When tetragonal Si2TaTi (space group P4/mmm) is calculated with r2SCAN+rVV10, the formation energy is -0.28 eV/atom.

When a sheet of Sb2SeTe2 (+3% biaxial strain in its plane) is calculated with PBE (remark: doubtful), the electron affinity is 4.66 eV.

We ran r2SCAN on trigonal MoReS2Se2 (space group P3m1) (under 4.5 GPa pressure) and found that its density of states within about 0.2 eV of the Fermi level is 0.406 states/eV per atom.

When orthorhombic strontium hafnium oxide (space group Cmcm) (+0.5% axial strain in the [100] direction) is calculated with HSE06@PBE, the calculated smallest direct gap is 5.749 eV. In experiments on SrHfO3 (Pnma), the band gap is 6.1 eV (film, spectroscopic ellipsometry).

We ran r2SCAN on orthorhombic AuPdSn8 (space group C222) (biaxially strained by -2.25% in the (001) plane, cell otherwise fixed) and found that its mean distance to the nearest neighbour is 2.787 Å, its shortest distance from Pd to its first shell of neighbours is 2.776 Å and its longest distance from Pd to its first shell of neighbours is 2.785 Å.

We ran RPBE on monoclinic Ni2PdPtSi4 (space group Pm) (-0.75% axial strain in the [010] direction) and found that its volume is 14.1 Å³/atom.

We ran MACE-MPA-0 (machine-learned potential) on tetragonal AgAuSb (space group P4/nmm) and found that its shear modulus (Hill average) is 10.88 GPa, its Young's modulus (Hill average) is 30.97 GPa, its elastic constant C11 is 79.64 GPa, its elastic constant C12 is 47.37 GPa, its elastic constant C13 is 67.46 GPa and its elastic constant C33 is 114.7 GPa.

When monoclinic Al5Ga3Sr2 (space group P2) (-3.6% axial strain in the [001] direction) is calculated with PBEsol, the density of states within about 0.2 eV of the Fermi level is 0.231 states/eV per atom, the energy relative to the unstrained cell is 8.819 meV/atom and the uniaxial stress, positive in tension is -3.723 GPa.

When a sheet of HfZrSn2Se8 (+1.5% biaxial strain in its plane) is calculated with PET-OMAD-S (machine-learned potential), the energy relative to the unstrained cell is 3.942 meV/atom and the mean in-plane stress, positive in tension is 0.987 N/m.

We ran MACE-MPA-0 (machine-learned potential) on cubic Ac2SnZn (space group Fm-3m) (biaxially strained by +1% in the (001) plane, cell otherwise fixed) and found that its energy relative to the unstrained cell is 1.508 meV/atom and its mean in-plane stress, positive in tension is 0.714 GPa.

When Al2GeSiO7 (space group Cm) is calculated with MACE-MPA-0 (machine-learned potential) (remark: without LO-TO splitting), the highest zone-center phonon is 1081 cm-1.

We ran PET-OMat-S (machine-learned potential) on tetragonal O6ReW (space group P4/mmm) and found that its bulk modulus is 226 GPa.

We ran r2SCAN on zinc(II) oxide (remark: doubtful: it includes the strain energy of another functional's geometry) and found that its energy relative to the zinc blende structure is -9.66 meV/atom.

When rhombohedral nitrate of soda (space group R32) (+6.75% shear deformation between [1-100] and [0001]) is calculated with LDA (remark: without LO-TO splitting), the highest zone-center phonon is 1396 cm-1. In the lab, NaNO3 (R-3c) shows a highest zone-centre phonon of 1384 cm⁻¹ (powder, film, micro-Raman).

When tetragonal DyIn5Rh (space group P4/mmm) is calculated with PBEsol, the magnetic moment is 0.64 μB/atom.

When trigonal MoW2 (space group P-3m1) is calculated with PET-MAD-S 1.6 (machine-learned potential), the volume is 15.9 Å³/atom.

We ran r2SCAN on orthorhombic BiO6Pb2Sc (space group Pmm2) and found that its density is 8.704 g/cm³, its mean distance to the nearest neighbour is 2.124 Å, its lattice constant a is 4.152 Å, its lattice constant b is 8.289 Å, its lattice constant c is 4.236 Å and its mean distance from the Bi site to its 5 nearest neighbours is 2.075 Å.

We ran PBEsol on rhombohedral Ga3InSb4 (space group R3m) and found that its density is 5.596 g/cm³, its mean distance to the nearest neighbour is 2.666 Å, its lattice constant a is 4.395 Å, its lattice constant c is 43.16 Å and its mean distance from the In site to its 4 nearest neighbours is 2.771 Å.

When rhombohedral BiC2CuO6 (space group R-3) is calculated with r2SCAN (remark: doubtful), the hole mass (harmonic mean over directions) is 3.150 m_e.

We ran PBEsol on cubic potassium bromide (space group Pm-3m) (remark: doubtful) and found that its mean distance to the nearest neighbour is 3.404 Å and its mean distance from the K site to its 8 nearest neighbours is 3.404 Å.

When TaWC (space group C2/m) (-1.2% biaxial strain in the (001) plane) is calculated with PBE, the volume is 13.0 Å³/atom.

When cubic strontium titanium oxide (space group Pm-3m) is calculated with PBEsol, the bulk modulus is 185 GPa. As measured, it has a bulk modulus of 174 GPa.

We ran r2SCAN on a nanosheet of chromium sulfur bromide (uniaxial ΔL/L0 = -1.2% along the in-plane direction orthogonal to a shortest lattice vector) and found that its ionization potential is 6.54 eV.

We ran EAM (force field) on tetragonal Co2MoTa4W (space group P4/mmm) (+2.25% biaxial strain parallel to (110)) and found that its volume is 16.0 Å³/atom.